DFT results

1. SnC2N2S2 (space group P-1), Cl substituting for S (site 1 of 2), 1 in 8: DD-RSH-CAM (remark: doubtful) calculated maximum gap around the Fermi energy 2.652 eV [experimental value: undoped SnC2N2S2 (P-1): optical gap = 3.37 eV (powder, diffuse reflectance)]
2. SrZnC2N4 (space group P21/m): SG4 calculated maximum gap around the Fermi energy 3.033 eV, calculated HOMO-LUMO gap 3.033 eV
3. MgTl2SnTe4 (space group I-42m), Sb substituting for Sn, 1 in 4: DD-r²SCANH (remark: doubtful) calculated maximum gap around the Fermi energy 0.355 eV, calculated HOMO-LUMO gap 0.355 eV
4. Gd₂Si₂O₇ (gadolinium disilicate) (space group P2₁/c, No. 14), Vac_O[0] center (site 4 of 4), 44-atom simulation cell: HSE06 hybrid DFT calculated maximum gap around the Fermi energy 4.101 eV, calculated HOMO-LUMO gap 4.101 eV, net spin magnetization integrated over the cell 56 μ_B, largest atomic spin magnetic moment 6.929 μ_B
5. MgGa₂SnO₆ (space group R3, No. 146): r2SCAN meta-GGA calculated maximum gap around the Fermi energy 3.235 eV, calculated HOMO-LUMO gap 3.235 eV
6. Sr₃CaS₄ (space group Cmmm, No. 65), Te_S center (next to 1 Ca and 5 Sr), 1-in-16 replacement: vdW-DF-C09 calculated maximum gap around the Fermi energy 2.228 eV, calculated HOMO-LUMO gap 2.228 eV
7. InAl₅P₂Sb₄ (space group P1, No. 1): HSE06 hybrid DFT calculated maximum gap around the Fermi energy 1.024 eV, calculated HOMO-LUMO gap 1.024 eV
8. LaScB2O6 (space group R-3), Hf substituting for Sc, 1 in 4: revTPSS calculated maximum gap around the Fermi energy 4.799 eV, calculated HOMO-LUMO gap 0.000 eV